DFT results

| crystal | symmetry | system | method | remark | result | measured |
|---|---|---|---|---|---|---|
| PbTiN2 | P4/nmm, #129 | (100) biaxial strain, ε = -1.2% | PBEsol | - | volume 13.9 Å³ per atom | - |
| Ba2Eu2As2O | Cmce, #64 | - | PBE+U | - | computed gap between filled and empty bands at the mesh's k-points, which can be wider than the band gap (0 if under 0.1 eV) 0.82 eV | - |
| bismuth selenoiodide | Pnma, #62 | in the BiSI lattice | HSE06@PBE | - | computed band gap 2.13 eV | unstrained BiSeI (Pnma): optical gap = 1.3 eV (light polarised E parallel to c) |
| Mo3Ru3P2 | Pm, #6 | pressure: 6 GPa | LDA | - | density of states within about 0.2 eV of the Fermi level 0.776 states/eV per atom | - |
| Sc2Zn2CP2 | P-6m2, #187 | (0001) in-plane biaxial strain of -3.6%, no out-of-plane cell relaxation | PET-MAD-S 1.6 (machine-learned potential) | - | energy relative to the unstrained cell 35.16 meV/atom; mean in-plane stress, positive in tension -10.06 GPa | - |
| Pb4AlGa3Si4H4 | P3m1, #156 | - | MACE-MPA-0 (machine-learned potential) | doubtful: it relaxed to a cell whose proportions differ from the given one's by over 8% | shear modulus (Hill average) 16.89 GPa; Young's modulus (Hill average) 44.85 GPa; elastic constant C11 87.65 GPa; elastic constant C12 37.68 GPa; elastic constant C13 34.50 GPa; elastic constant C33 40.06 GPa | - |
| MgZn2Te3 | P3m1, #156 | - | SevenNet-l3i5 (machine-learned potential) | - | volume 31.2 Å³ per atom | - |
| PbHgS2 | P3m1, #156 | - | PBEsol | - | density 6.616 g/cm³; mean distance to the nearest neighbour 2.612 Å; lattice constant a 4.191 Å; lattice constant c 7.787 Å; mean distance from the Hg site to its 4 nearest neighbours 2.557 Å | - |
| CdGeP2 | R3m | - | r2SCAN+rVV10 | doubtful: it includes the strain energy of another functional's geometry | energy of formation 0.02 eV per atom | CdGeP2 (I-42d): formation enthalpy = -97.2 kJ/mol |
| LaPd2Ge2 | I4/mmm | - | TPSS | - | computed band gap 0.00 eV | band gap = 0 eV (a metal, no gap) |
| HfZrTi4N6 | C2/m, #12 | +2.4% axial strain along [001] at fixed cross-section | SevenNet-0 (machine-learned potential) | - | energy relative to the unstrained cell 7.369 meV/atom; uniaxial stress, positive in tension 9.354 GPa | - |
| WMoSeTe3 | P3m1, #156 | (0001) biaxial strain, ε = -0.5% | LDA | - | computed smallest direct gap 0.732 eV | - |
| Zn3InGaO6 | R3m | - | PBEsol | - | computed band gap 0.98 eV | Zn3InGaO6 (amorphous): optical gap = 2.95 eV (298 K, nominal target composition, film Zn content differs, Tauc plot) |
| Ba2TaSnO6 | P4/mmm | on the lattice of Sr2TaSnO6 | LDA | - | density of states within about 0.2 eV of the Fermi level 0.385 states/eV per atom | - |
| Al2PAs | R-3m, #166 | - | GFN1-xTB (tight binding) | - | elastic constant C44 54.06 GPa; Poisson's ratio (Hill average) 0.312; longitudinal speed of sound in a polycrystal 5.932 km/s; transverse speed of sound in a polycrystal 3.101 km/s; elastic Debye temperature 403.5 K | - |
| HfZrTa2O8 | Pm, #6 | - | MACE-MPA-0 (machine-learned potential) | - | energy of formation -3.14 eV per atom | - |